Calculated properties

[MS0] cubic NaLi2Sb (No. 225) (remark: doubtful: it includes the strain energy of another functional's geometry): enthalpy of formation = -0.61 eV per atom
[HSE06] Zr3PtN (Cmcm), (110) surface, 9.6 Å film: calculated band gap = 0.00 eV
[PBEsol+D3(BJ)] Ag2HgSnS4 (Pmn21), Bi substituting for Sn, 1 in 4 (remark: doubtful: it includes the strain energy of another functional's geometry): substitution energy = 1.47 eV
[r2SCAN+SOC] WPt14Pd (P4/mmm), neutral Pt vacancy (site 1 of 5), 32-atom cell, from the pure elements (remark: doubtful: it includes the strain energy of another functional's geometry): defect formation energy = 0.77 eV
[PBEsol] Sc2Zn2Al (P4/mbm): enthalpy of formation = -0.40 eV per atom
[HSE06] tetragonal InSn2Te4 (No. 122): DOS within ~0.4 eV of E_F = 0.252 states/eV per atom
[PBEsol] Cs5AuAs2 (R-3m), (11-20) surface, 6.1 Å film: surface energy = 0.17 J/m2
[LDA] α-cristobalite AlPO4 (110) surface, thickness t = 5.1 Å: calculated band gap = 5.76 eV; vs observed: bulk AlPO4 (phase not stated): optical gap = 8.1 eV
[rVV10] monoclinic NbCo2Te3 (No. 11), two-dimensional crystal, 1 layer thick: enthalpy of formation = -0.11 eV per atom
[PBEsol] CsSnGaF6 (P1), neutral F vacancy (site 6 of 6), 27-atom cell: mean outward NN displacement Δr around the defect = -0.078 Å, maximum host-atom displacement = 0.264 Å
[HSE06] monoclinic K2CdSbH (No. 11): volume = 29.4 Å^3/atom
[revTPSS] triclinic Sn3Ge5SeTe7 (No. 1), Ga_Ge defect (site 5 of 5), 1-in-10 replacement (remark: doubtful: it includes the strain energy of another functional's geometry): substitution energy = -0.17 eV
[r2SCAN] rhombohedral Ag3Cu2Al3 (No. 160), Zn_Al defect (next to 9 Al and 3 Cu), 1-in-12 replacement: DOS within ~0.4 eV of E_F = 0.265 states/eV per atom
[r2SCAN0] orthorhombic RbTbCdTe3 (No. 63), neutral V_Te defect (4-fold site), 36 atoms/cell (remark: not the ground state; doubtful: the k-points may have missed a band edge, or a crossing of bands): calculated width of the largest electronic gap close to E_F = 3.176 eV, calculated ε(lowest unoccupied) − ε(highest occupied) = 3.176 eV
[HSE12s] tetragonal CaMgAgAu4 (No. 119): DOS within ~0.4 eV of E_F = 0.285 states/eV per atom, enthalpy of mixing ΔH_mix from the I-4m2 end members CaMgAg5 and CaMgAu5 = -38.83 meV per atom
[r2SCAN] rhombohedral ZnNbF6 (No. 148): enthalpy of formation = -2.93 eV per atom
[HSEsol] Cs2AuCdO (P21/m), (010) surface, 4.9 Å film (remark: doubtful: this k-mesh is coarse for a metal): electron affinity = 1.47 eV
[HSE06] Mg2VO3 (Immm), neutral Mg vacancy, 48-atom cell, from the pure elements (remark: doubtful: it includes the strain energy of another functional's geometry): defect formation energy = 3.42 eV
[PBEsol] rhombohedral CaYSeS (11-20) surface (No. 160), thickness t = 5.9 Å: WF = 2.64 eV
[PBEsol] orthorhombic Na2UO4 (No. 55), N_O defect (5-fold site), 3.12% N substitution: calculated width of the largest electronic gap close to E_F = 1.388 eV, calculated ε(lowest unoccupied) − ε(highest occupied) = 0.405 eV
[HSEsol+SOC] Cd2In2O5 (R3m), (11-20) surface, 5.3 Å film: ionization potential (IP) = 6.21 eV
[HISS+SOC] orthorhombic Lu2Te3 (001) surface (No. 70), thickness t = 18.9 Å: calculated band gap = 1.39 eV
[r2SCAN] Ag5Al (P-62m), (10-10) surface, 4.3 Å film: DOS within ~0.2 eV of E_F = 0.319 states/eV per atom
[BEEF-vdW] orthorhombic Co2PtNi4 (100) surface (No. 44), thickness t = 3.8 Å: WF = 4.77 eV
[PBEsol] CdNiF4, thin (010)-oriented layer, t_film ≈ 10 Å, surface ∥ parent {110}_tet: ionization potential (IP) = 6.17 eV
[MEAM (force field)] Pt7Cu5 (C2/m), (010) surface, 4.0 Å film: surface energy = 2.10 J/m2
[HSE06] scheelite-type CaMoO4 (I41/a), Pd substituting for Ca, 1 in 4: substitution energy = 7.93 eV
[r2SCAN] orthorhombic BaSrNi2Pb6 (No. 38): enthalpy of formation = -0.34 eV per atom
[SevenNet-0 (machine-learned potential)] In2SiO5 (P-1): enthalpy of formation = -2.05 eV per atom
[r2SCAN] perovskite Ti3AlC, Nb_Al defect, 14.3% Nb substitution: DOS within ~0.4 eV of E_F = 0.597 states/eV per atom
[HSE06] CrNi5 (P-62m), (10-10) surface, 14.7 Å film (remark: doubtful: it includes the strain energy of another functional's geometry): surface energy = 1.48 J/m2
[PBEsol+SOC] delafossite CuFeO2 (No. 166): DOS within ~0.4 eV of E_F = 0.820 states/eV per atom, maximum site-projected spin moment = 3.643 μ_B, largest magnitude of the atomic orbital moment μ_L = 0.036 μ_B; vs observed: ordered moment = 4.4 μB (for Fe, by neutron diffraction)